DFT results

| Compound | Symmetry | System | observed | Theory | Remark | Result |
|---|---|---|---|---|---|---|
| trigonal MoTaS$_{3}$Se | P3m1 | neutral Mo on the Ta site, 24-atom cell | - | DFT (r2SCAN) | doubtful | density of states within about 0.4 eV of the Fermi level 0.275 states/eV per atom |
| full-Heusler Ga$_{2}$IrLi | - | Ge substituting for Ga, 1 in 16 | - | DFT (r2SCAN) | - | density of states within about 0.4 eV of the Fermi level 0.365 states/eV per atom |
| monoclinic PtHfS$_{2}$Te$_{2}$ | Pm | P substituting for S (next to 1 Hf and 2 Pt), 1 in 8 | - | optB88-vdW | - | density of states within about 0.4 eV of the Fermi level 0.247 states/eV per atom |
| hexagonal Zn$_{4}$AuY | P6/mmm | - | - | WC | - | density of states within about 0.4 eV of the Fermi level 0.400 states/eV per atom |
| trigonal PtSnSe$_{4}$ | P$\bar{3}$m1 | Bi substituting for Se (next to 3 Sn), 1 in 16 | - | rSCAN | - | density of states within about 0.4 eV of the Fermi level 0.249 states/eV per atom |
| hexagonal NiFeP | P$\bar{6}$2m | - | - | DFT-PBE | - | density of states within about 0.4 eV of the Fermi level 0.660 states/eV per atom; spin polarisation near the Fermi level -51.25 %; largest spin moment on one atom 1.401 μB |
| monoclinic ZrHf$_{2}$STe$_{5}$ | Cm | - | - | rev-vdW-DF2 | - | density of states within about 0.4 eV of the Fermi level 0.288 states/eV per atom |
| hexagonal CdLi | P$\bar{6}$m2 | Mg substituting for Cd, 1 in 18 | - | RPBE | - | density of states within about 0.4 eV of the Fermi level 0.387 states/eV per atom |
| Ni | Fm-3m | - | ordered moment 0.62 μB (for Ni, neutron scattering), plasma energy 4.88 eV (Drude fit by eye to infrared optical constants); Ni (Fm-3m): product of resistivity and mean free path 18.3 10⁻¹⁶ Ω m² (film, 295 K, by Fuchs' model, Fuchs-Sondheimer fit of resistivity against thickness) | DFT-PBEsol | - | density of states within about 0.4 eV of the Fermi level 1.500 states/eV per atom; spin polarisation near the Fermi level -68.44 %; largest spin moment on one atom 0.649 μB; Drude plasma energy (mean over directions) 7.316 eV; resistivity times mean free path, ρλ (mean over directions) 3.871 10⁻¹⁶ Ω m² |
| C15b Laves phase SnCu$_{4}$Mg | - | neutral H interstitial, 24-atom cell | - | LAK | - | density of states within about 0.4 eV of the Fermi level 0.136 states/eV per atom |
| hexagonal Al$_{5}$Ni$_{2}$ | P6$_{3}$/mmc | - | - | r2SCAN+rVV10 | - | density of states within about 0.4 eV of the Fermi level 0.329 states/eV per atom |
| HfTiN2 | P2/m | - | - | DFT-PBE | - | density of states within about 0.4 eV of the Fermi level 0.418 states/eV per atom |
| monoclinic ZrHfH$_{4}$ | C2/m | neutral Hf on the Zr site, 24-atom cell | - | DFT-PBE | - | density of states within about 0.4 eV of the Fermi level 0.219 states/eV per atom |
| PtTe2 | P-3m1 | Sb substituting for Te, 16.7% Sb | - | PBE+D3(BJ) | - | density of states within about 0.4 eV of the Fermi level 0.307 states/eV per atom |
| orthorhombic Al$_{6}$NbTa | Cmmm | neutral Nb vacancy, under -0.75% of biaxial strain in the (010) plane ({001} on the underlying tetragonal axes), 32-atom cell | - | r2SCAN+SOC | - | density of states within about 0.4 eV of the Fermi level 0.225 states/eV per atom |
| 4H-Ag | P6$_{3}$/mmc | substitutional Pd (site 1 of 2), 1 in 36 | - | DFT (LDA) | doubtful | density of states within about 0.4 eV of the Fermi level 0.289 states/eV per atom |
| Ge | - | substitutional Ga, 1 in 32 | - | DFT (r2SCAN) | - | density of states within about 0.4 eV of the Fermi level 0.135 states/eV per atom |
| Ti3VO8 | Cmmm | neutral O vacancy (site 2 of 3), 24-atom cell | - | DFT-PBEsol | doubtful | density of states within about 0.4 eV of the Fermi level 0.410 states/eV per atom |
| hexagonal Cd$_{3}$Sc | P6$_{3}$/mmc | neutral Cd on the Sc site, 24-atom cell | - | DFT-PBE | - | density of states within about 0.4 eV of the Fermi level 0.560 states/eV per atom |
| Heusler SnCo$_{2}$Ti | Fm$\bar{3}$m | neutral Sn on the Ti site, 32-atom cell | - | r2SCAN+rVV10 | doubtful | density of states within about 0.4 eV of the Fermi level 0.209 states/eV per atom; spin polarisation near the Fermi level 91.39 % |
| MgCuSn | F-43m | neutral Sn vacancy, 24-atom cell | - | DFT-PBEsol | doubtful | density of states within about 0.4 eV of the Fermi level 0.372 states/eV per atom |
| tetragonal Cu$_{4}$RbS$_{3}$ | P4/mmm | - | - | DFT (r2SCAN) | doubtful | density of states within about 0.4 eV of the Fermi level 0.411 states/eV per atom |
| monoclinic MoAl | P2/m | - | - | DFT-PBE | - | density of states within about 0.4 eV of the Fermi level 0.629 states/eV per atom |
| hexagonal CuScSi | P$\bar{6}$2m | - | - | DFT (r2SCAN) | - | density of states within about 0.4 eV of the Fermi level 0.205 states/eV per atom |
| beta-SrSi$_{2}$ | I4$_{1}$/amd | - | - | DFT-PBEsol | - | density of states within about 0.4 eV of the Fermi level 0.292 states/eV per atom |
| tetragonal LiInO | P4/mmm | neutral O vacancy, under -1.5% of biaxial strain in the (001) plane (on the ordered crystal's own axes), 24-atom cell | - | SCAN | - | density of states within about 0.4 eV of the Fermi level 0.157 states/eV per atom |
| trigonal Ni$_{3}$Pd$_{3}$GeSi$_{2}$ | P3 | - | - | DFT-PBE | - | density of states within about 0.4 eV of the Fermi level 0.273 states/eV per atom |
| monoclinic GaFeLuO$_{4}$ | Cm | - | - | DFT (r2SCAN) | doubtful | density of states within about 0.4 eV of the Fermi level 0.401 states/eV per atom; spin polarisation near the Fermi level -94.60 % |
| Bi3Sb | Fm-3m | - | - | DFT-PBEsol | doubtful | density of states within about 0.4 eV of the Fermi level 0.607 states/eV per atom |
| krutaite (CuSe$_{2}$) | - | neutral Se vacancy, 24-atom cell | - | DFT-PBE | - | density of states within about 0.4 eV of the Fermi level 0.569 states/eV per atom |
| hexagonal ZrNbN$_{2}$ | P$\bar{6}$m2 | O substituting for N, 1 in 18 | - | DFT-PBEsol | - | density of states within about 0.4 eV of the Fermi level 0.373 states/eV per atom |
| fcc Sc | - | substitutional Hf, 1 in 27 | - | r2SCAN+SOC | - | density of states within about 0.4 eV of the Fermi level 1.718 states/eV per atom |